Calculated properties

- ZrHfS4 in P-3m1, #164: LDA V/N 20.9 Å³ per atom
- MnCe2N2Cl2 in I4/mmm, #139: PBEsol electronic density of states near the Fermi level (within about 0.2 eV) 1.469 states/eV per atom, spin polarization ratio near the Fermi energy 59.26 %, highest spin moment of any atom 0.492 Bohr magnetons
- NiCoLuO4 in R3m, #160: PET-OMat-S (machine-learned potential) lowest optical-branch frequency at the BZ center (negative for an imaginary mode) 88.92 1/cm
- Cd4S3Se in Pm, #6: PBEsol lowest optical-branch frequency at the BZ center (negative for an imaginary mode) 34.91 1/cm
- cubic GeTe in Fm-3m: PBE+SOC B0 49 GPa; vs measured: GeTe (R3m): bulk modulus = 49.9 GPa
- diamond cubic Si in Fd-3m, #227: TPSS (remark: doubtful: it includes the strain energy of another functional's geometry) ΔE relative to the 2H diamond structure -10.73 meV atom⁻¹
- Ti4GeC3 in P-43m, #215: PBE mass density 4.039 g cm⁻³, average nearest-neighbor distance 2.123 angstrom, unit-cell parameter a 4.978 angstrom, Ti-site bond length averaged over the 4 nearest neighbours 2.170 angstrom
- LuYO3 in P3m1, +0.5% uniaxial strain along [11-20]: PBE strain energy per atom 0.073 meV atom⁻¹, uniaxial stress σ (positive in tension) 0.329 GPa
- NiCoBr4, freestanding sheet, +0.75% biaxial strain in its plane: LDA+U VBM depth below vacuum 7.03 eV
- GeSi3O8 in Cmmm, #65, -3% biaxial strain in the (010) plane: PET-MAD-S 1.6 (machine-learned potential) strain energy per atom 41.06 meV atom⁻¹, avg. in-plane stress (+ = tension) -28.70 GPa
- Al3VN in Pm-3m, #221: PBE V/N 13.0 Å³ per atom
- Na2Rb3Br5 in I4/mmm, #139, +4.5% biaxial strain in the (001) plane, other dimensions held: r2SCAN+D3(BJ) electron band mass 0.40 m_e
- Mg3CrAl9Si5 in P-62m: PBE V/N 17.1 Å³ per atom
- Sc2PCl3 in P4/mmm, #123, on the lattice of Sc2PBr3: MACE-MPA-0 (machine-learned potential) isotropic shear modulus μ (Hill approximation) 30.05 GPa, Young's modulus E in the Hill approximation 72.22 GPa, elastic stiffness c11 86.69 GPa, elastic stiffness c12 25.50 GPa, elastic stiffness c13 0.66 GPa, elastic stiffness c33 137.7 GPa
- TiTaAl6 in C2/m: r2SCAN electronic density of states near the Fermi level (within about 0.2 eV) 0.300 states/eV per atom
- ZrSiO4 in Pmma, #51: r2SCAN (remark: doubtful) hole effective mass mh* harmonically averaged over directions 1.559 m_e
- SnSi11 in C222, -1.5% biaxial strain in the (001) plane: r2SCAN unit-cell parameter a 2.676 angstrom, unit-cell parameter b 6.754 angstrom, lattice parameter c 21.17 angstrom, mass density 3.712 g cm⁻³, average nearest-neighbor distance 2.478 angstrom, minimum distance from Sn to its nearest neighbors 2.676 angstrom
- rutile-type CoF2, -1.6% biaxial strain in the (001) plane: LDA calculated band gap Eg 0.00 eV
- HfTiNb2N4 in P2/m, -0.75% biaxial strain in the (001) plane: LDA calculated band gap Eg 0.00 eV
- NaIO2F2 in Cmcm, +2.4% biaxial strain in the (010) plane: PET-MAD-S 1.6 (machine-learned potential) strain energy per atom 4.675 meV atom⁻¹, avg. in-plane stress (+ = tension) 1.861 GPa
- HfO2 in P42/nmc: PW91 V/N 11.2 Å³ per atom; vs measured: HfO2 (P21/c): volume = 11.53 Å³/atom (diffraction)
- Hg3SeTe2 in P-3m1, #164: r2SCAN (remark: doubtful) electronic density of states near the Fermi level (within about 0.2 eV) 0.491 states/eV per atom
- Bi2Pt in P-3m1, #164, started as C2/m: PBEsol electronic density of states near the Fermi level (within about 0.2 eV) 0.613 states/eV per atom, relative total energy (Pa-3 phase taken as zero) 44.76 meV atom⁻¹
- AlLaO3 in P3m1, #156: LDA formation enthalpy -3.07 eV/atom; vs measured: La2Al2O6 (R-3c): formation enthalpy = -3588 kJ/mol (298 K)
- HfZr5CN5 in P3m1, #156, +3% uniaxial strain along [1-100]: PBEsol average strain perpendicular to the loading direction -0.741 %
- Mg3CdTe4 in P-43m: r2SCAN isotropic shear modulus μ (Hill approximation) 13.80 GPa, Young's modulus E in the Hill approximation 36.96 GPa, elastic stiffness c11 49.45 GPa, elastic stiffness c12 32.87 GPa, elastic stiffness c44 19.41 GPa
- Sn in P43212: MACE-MPA-0 (machine-learned potential) V/N 31.8 Å³ per atom; vs measured: Sn (I41/amd): volume = 27.05 Å³/atom (diffraction)
- Ni2PtCo9 in P4/mmm, #123, +4.5% biaxial strain in the (001) plane: PBEsol V/N 11.1 Å³ per atom
- W3Nb in P4/mmm, #123: PBEsol electronic density of states near the Fermi level (within about 0.2 eV) 0.378 states/eV per atom, average Fermi velocity 8.031 10⁵ m/s
- Pt2MoNb in Pm, #6, +2% biaxial strain in the (001) plane: r2SCAN V/N 16.1 Å³ per atom
- delafossite AlCuO2 in R-3m, #166: LDA V/N 9.7 Å³ per atom; vs measured: volume = 10.04 Å³/atom (diffraction)
- corundum-type In2O3, +2.25% uniaxial strain along [11-20], other dimensions held: PBEsol calculated lowest direct bandgap 0.989 eV; vs measured: unstrained In2O3 (Ia-3): band gap = 2.7 eV